HfSiC2 [P3m1] by DFT (PBEsol) -> lowest zone-center optical phonon frequency (negative if imaginary) 160.9 cm⁻¹, one-third of the trace of the high-frequency dielectric tensor 11.97, direction-averaged n(0) 3.460
MoSTe [Cm], isolated sheet, 2L by PBE0@PBE -> calculated VBM–CBM gap 2.07 eV
NiCu2 [Fm-3m], (110) surface, 11.3 Å film by DFT (PBEsol) -> calculated VBM–CBM gap 0.00 eV
TaC [I4/mmm], under -1.6% of biaxial strain in the (001) plane by DFT (PBE) -> electronic DOS in a window of about ±0.4 eV centered on the Fermi energy 0.306 states/eV per atom
ZrPtSb<sub>2</sub>Br<sub>2</sub> [Pm], isolated sheet, 2L by DFT (PBE) (remark: doubtful: the cells may differ in a second way, such as a distortion that only some of them made, so their differences needn't come from the stated change) -> electronic DOS in a window of about ±0.2 eV centered on the Fermi energy 0.522 states/eV per atom
rock-salt strontium telluride [Fm-3m] by MACE-MPA-0 (machine-learned potential) -> volume per atom 37.9 Å³/atom
Ti<sub>2</sub>InC [P6<sub>3</sub>/mmc], (11-20) face, d<sub>slab</sub> = 7.8 Å by DFT (PBE) -> electronic DOS in a window of about ±0.2 eV centered on the Fermi energy 0.837 states/eV per atom
As<sub>2</sub>Se<sub>2</sub>S, isolated sheet by DFT (PBEsol) -> CBM depth below vacuum 3.80 eV
Hf<sub>4</sub>CN<sub>3</sub> [I4/mmm], neutral Hf monovacancy (V<sub>Hf</sub>) (next to 2 C and 4 N), 32-atom simulation cell by DFT (r2SCAN) -> electronic DOS in a window of about ±0.4 eV centered on the Fermi energy 0.204 states/eV per atom
In<sub>6</sub>SbAs<sub>2</sub>P<sub>3</sub> [P31m], Pb on the In site (Pb<sub>In</sub>) (next to 1 As and 3 P), 5.56% Pb substitution by DFT (r2SCAN) -> lattice parameter a 7.468 Å, unit-cell edge length c 7.077 Å, mean distance between the dopant and its 4 nearest neighbours 2.769 Å, change in average atomic volume 1.390 %
α-gallium(III) oxide [R-3c], Sn on the Ga site (Sn<sub>Ga</sub>), substituted fraction x = 1/16 by PET-OMAD-S (machine-learned potential) -> substitutional energy 1.65 eV
cubic antiperovskite Sr<sub>3</sub>PbO, neutral Pb monovacancy (V<sub>Pb</sub>), 40-atom simulation cell by DFT (PBEsol) -> mean outward displacement of first-shell atoms from the defect site 0.043 Å, maximum host-atom displacement Δr<sub>max</sub> 0.043 Å
marcasite-type FeP2 [Pnnm] by HSEsol -> calculated VBM–CBM gap 1.64 eV; vs experiment: band gap 0.37 eV
L21 Ni<sub>2</sub>MnIn by DFT (PBEsol) -> net spin moment 1.07 μ_B/atom; vs experiment: saturation moment per atom 1.1 μB (powder, ground-state spontaneous magnetisation)
ordered Ba<sub>1.5</sub>Sr<sub>0.5</sub>HgBi<sub>2</sub> [Cm] by DFT (PBEsol) -> mass density 7.662 g cm⁻³, mean nearest-neighbor separation 3.144 Å, lattice parameter a 16.04 Å, lattice constant b 7.215 Å, unit-cell edge length c 7.279 Å, conventional unit-cell parameter β 116.6 deg
orthorhombic platinum silicide [Pnma] by DFT (PBE) -> lattice parameter a 5.649 Å, lattice constant b 3.626 Å, unit-cell edge length c 5.989 Å, mass density 12.09 g cm⁻³, mean nearest-neighbor separation 2.436 Å, smallest interatomic separation 2.436 Å; vs experiment: a = 5.577, b = 3.587, c = 5.916 Å (diffraction, on the paper's own axes), density 12.4 g/cm³ (300 K)
In2AlGa3N6 [P1] by DFT (PBEsol) -> formation energy -0.53 eV/atom
Ba2AgSb [Fm-3m] by PW91 (remark: doubtful: it includes the strain energy of another functional's geometry) -> formation energy -0.73 eV/atom
ordered Al<sub>0.8</sub>In<sub>0.2</sub>P<sub>0.6</sub>Sb<sub>0.4</sub> [Cm] by DFT (r2SCAN) -> average distance from In to its 4 nearest neighbors 2.575 Å, average distance from Al to its 4 nearest neighbors 2.519 Å
Heusler NbRu<sub>2</sub>Al by DFT (PBEsol) -> electronic DOS in a window of about ±0.4 eV centered on the Fermi energy 0.126 states/eV per atom
Ga2AlPAs2 [I-4m2], Si substituting for Al, 1 in 5 by rev-vdW-DF2 (remark: doubtful: it includes the strain energy of another functional's geometry) -> substitutional energy 1.92 eV
rutile titanium dioxide, (001) face, d<sub>slab</sub> = 14.6 Å by DFT (r2SCAN) -> VBM depth below vacuum 6.27 eV; vs experiment: ionisation energy 7.36 eV (single crystal, (001) face, photoelectron spectroscopy)
rhombohedral aluminum carbide by PBE0 -> calculated largest E<sub>g</sub> near the Fermi energy 2.891 eV, calculated HOMO-LUMO gap 2.891 eV; vs experiment: band gap 2.3 eV (single crystal, optical absorption)
Ga<sub>3</sub>As<sub>2</sub>N [I-4m2] by DFT (PBEsol) -> volume per atom 18.3 Å³/atom
PtPdGeSi [Pmc2<sub>1</sub>], (010) face, d<sub>slab</sub> = 18.5 Å by vdW-DF-cx -> electronic DOS in a window of about ±0.2 eV centered on the Fermi energy 0.393 states/eV per atom
In<sub>2</sub>AlAs<sub>2</sub>Sb [Imm2] by DFT (PBEsol) (remark: without LO-TO splitting) -> highest Γ-point phonon frequency 327 cm⁻¹
ordered SnS<sub>1.5</sub>Se<sub>0.5</sub> [Pm], isolated sheet, 3L by PBEsol+D3(BJ) (remark: doubtful) -> CBM depth below vacuum 5.29 eV
ordered Ge<sub>0.5</sub>Si<sub>0.5</sub>O<sub>2</sub> [I4<sub>1</sub>md], (110) face, d<sub>slab</sub> = 8.6 Å by DFT (PBEsol) -> mean nearest-neighbor separation 1.768 Å, slab thickness d between the centres of the outermost atoms 8.365 Å, smallest interatomic separation 1.704 Å
Ti3HfCN3 [R3m], neutral N vacancy (site 3 of 3), 32-atom cell, from the pure elements by MACE-MPA-0 (machine-learned potential) -> ΔE<sub>f</sub> 2.78 eV
Mo2SeS3, sheet by rSCAN (remark: doubtful: it includes the strain energy of another functional's geometry) -> mixing enthalpy ΔH<sub>mix</sub> with respect to MoS<sub>2</sub> and MoSe<sub>2</sub> in the same 2D structure 2.119 meV per atom
Ga2NAs [P3m1], (11-20) surface, 7.3 Å film by PBE+D3(BJ) -> calculated E<sub>g</sub>^dir 0.621 eV
cadmium chloride (CdCl<sub>2</sub>) [R-3m], isolated sheet, 3L by DFT (LDA) (remark: doubtful) -> hole effective mass (harmonic mean over directions) 1.041 mₑ